DFT results

[r2SCAN+U] Na2V3O8 in P4bm: computed least direct gap = 1.55 eV
[HSE06+D3] Y3MgNi2Bi4 in R3m: computed band gap = 0.0 eV
[r²SCAN] ZrGe2 in Fddd: volume = 18 Å³ per atom [experimental value: ZrGe2 (Cmcm): volume 17.78 Å³/atom (diffraction)]
[r²SCAN] BaRh2Se4 in P21/m, (101)-oriented surface (remark: may be polar): surface energy = 0.6 J/m²
[r²SCAN] VO(AsO4) in Pnma: formation energy = -1.9 eV per atom
[r²SCAN] Ca2Ag2InV3O12 in Cc: density = 4.52 g/cm³, energy above competing phases = 11 meV/atom, cohesive energy = 5.39 eV/atom
[a Pourbaix diagram (r2SCAN, with tabulated energies of ions and oxides)] FeB2 in Pmmn, pH: 0: driving force to decompose in water at pH 0 and 0.34 V = 3.24 eV per atom, share of its atoms other than O and H that dissolve or leave as gas at pH 0 and 0.34 V = 100 %, volume of the solids with oxygen that it turns into at pH 0 and 0.34 V, over its own = 0.0
[r2SCAN+U] Ni5Co3O8 in Im-3m: shear modulus = 96 GPa, Young's modulus = 249 GPa
[r²SCAN] Na2CN2 in C2/m: computed band gap = 3.8 eV
[the study of adsorption in HSE06 (starting from r2SCAN+rVV10's structures)] Cd6ZnSb2Te4 in P21/c, (016)-oriented surface: adsorption energy of O by HSE06 = 1.37 eV, adsorption energy of S by HSE06 = -0.18 eV, adsorption energy of O less that of S by HSE06 = 1.55 eV
[r²SCAN] Er4Lu3Pd4 in I4/mmm (remark: 4f moments left out): net magnetic moment = 0.0 μB per atom
[r²SCAN] CaPbCu6Al8O24 in Pm-3, neutral O vacancy, O-rich: formation energy = 2.0 eV
[r²SCAN] BiScO3 in Pnma: volume = 14 Å³ per atom [experimental value: BiScO3 (C2): volume 13.73 Å³/atom (diffraction)]
[r²SCAN] Pd15CuBeBi7 in P1: net magnetic moment = 0.0 μB per atom
[r²SCAN] BaBe2As2 in I4/mmm: density = 5.11 g/cm³, energy above competing phases = -76 meV/atom, cohesive energy = 3.85 eV/atom
[r²SCAN] TaNbSi in Fmmm: volume = 16 Å³ per atom